Simulation summary

formula, symmetry, case, experiment, functional, remark, result
Ga3AlAs4, "Amm2, orthorhombic", "neutral arsenic vacancy (V_As) (next to 2 Al and 2 Ga), periodic cell with 32 atoms", "Ga0.75Al0.25As (alloy, F-43m): band gap 1.81 eV (film, 300 K, direct, reflectivity)", HSE06, -, calculated max. energy gap near EF 0.645 eV; calculated E_gap (HOMO-LUMO) 0.000 eV; total magnetization of the cell 0.998 μB; max. atomic spin moment ms 0.072 μB
Na2PdC2, "P-3m1, trigonal", "substitutional strontium impurity at the sodium site (Sr_Na), at a (0001) biaxial strain of -1.2% (ordered structure's axes), site fraction 1/12", "undoped Na2PdC2 (P-3m1): smallest direct gap 2.09 eV (powder, diffuse reflectance)", RPBE, -, calculated max. energy gap near EF 0.878 eV; calculated E_gap (HOMO-LUMO) 0.000 eV
Cs2PtCl6, "Fm-3m, cubic", "substitutional tellurium impurity at the chlorine site (Te_Cl), 1 out of 24", undoped Cs2PtCl6 (Fm-3m): optical gap 2.16 eV (powder), r2SCAN0, doubtful, calculated max. energy gap near EF 2.061 eV
LiCl, Immm, "neutral Cl vacancy, under -2% of biaxial strain in the (110) plane, 32-atom cell", undoped LiCl (Fm-3m): band gap 9.4 eV, r2SCAN, -, calculated max. energy gap near EF 4.228 eV; calculated E_gap (HOMO-LUMO) 1.269 eV
Al2GeSiO7, "Cm, monoclinic", -, -, r2SCAN+rVV10, -, calculated max. energy gap near EF 4.514 eV; calculated E_gap (HOMO-LUMO) 4.514 eV
gamma-HMnO2, P21/c, -, -, HSE06, not the ground state, calculated max. energy gap near EF 1.880 eV; calculated E_gap (HOMO-LUMO) 1.880 eV; max. atomic spin moment ms 3.818 μB
TaNbO5, "P2/m, monoclinic", "neutral tantalum vacancy (V_Ta), periodic cell with 28 atoms", -, PBEsol, doubtful, calculated max. energy gap near EF 1.775 eV; calculated E_gap (HOMO-LUMO) 0.401 eV
Sc2InGaO6, "R3, rhombohedral", -, -, PBE0, -, calculated max. energy gap near EF 5.734 eV; calculated E_gap (HOMO-LUMO) 5.734 eV
Hg2ZnTeS2, "Cm, monoclinic", "neutral antisite tellurium on the zinc sublattice (Te_Zn), periodic cell with 30 atoms", -, HSE06+D3(BJ), doubtful, calculated max. energy gap near EF 0.593 eV
sulvanite-type Cu3TaS4, "P-43m, cubic", "substitutional zinc impurity at the copper site (Zn_Cu), 8.33% Zn doping", "undoped Cu3TaS4 (P-43m): optical gap 2.7 eV (at an unstated temperature, by optical absorption)", PBEsol, -, calculated max. energy gap near EF 1.755 eV; calculated E_gap (HOMO-LUMO) 0.000 eV
Mg5ZnO6, "C2/m, monoclinic", "substitutional fluorine impurity at the oxygen site (F_O) (next to 4 Mg and 2 Zn), 1 out of 12", -, PBE0, -, calculated max. energy gap near EF 4.185 eV; calculated E_gap (HOMO-LUMO) 0.000 eV
Sn3SiO8, "Cmmm, orthorhombic", "neutral oxygen vacancy (V_O) (next to 1 Si), periodic cell with 24 atoms", -, PBE, -, calculated max. energy gap near EF 1.868 eV; calculated E_gap (HOMO-LUMO) 1.868 eV
In4GaAs4Sb, Cm, "neutral Ga-on-In antisite (site 1 of 4), 30-atom cell", -, HSE06, -, calculated max. energy gap near EF 0.319 eV; calculated E_gap (HOMO-LUMO) 0.319 eV
HgZnTe2, "P63mc, hexagonal", "substitutional phosphorus impurity at the tellurium site (P_Te) (next to 1 Hg and 3 Zn), 6.25% P doping", -, PBE+D3, -, calculated max. energy gap near EF 0.476 eV; calculated E_gap (HOMO-LUMO) 0.000 eV
SnGeSi2O8, "C2, monoclinic", "neutral antisite germanium on the silicon sublattice (Ge_Si), periodic cell with 24 atoms", -, PBE, -, calculated max. energy gap near EF 3.258 eV; calculated E_gap (HOMO-LUMO) 3.258 eV
AlGa3N4, "P3m1, trigonal", "substitutional sulfur impurity at the nitrogen site (S_N) (site 4 of 4), 1 out of 16", "Al0.25Ga0.75N (alloy): optical gap 4.2 eV (film, nanostructure, 10 K, approximate absorption edge, waveguide layer in GaN quantum dot heterostructure, photoluminescence excitation)", r2SCAN, -, calculated max. energy gap near EF 2.117 eV; calculated E_gap (HOMO-LUMO) 0.000 eV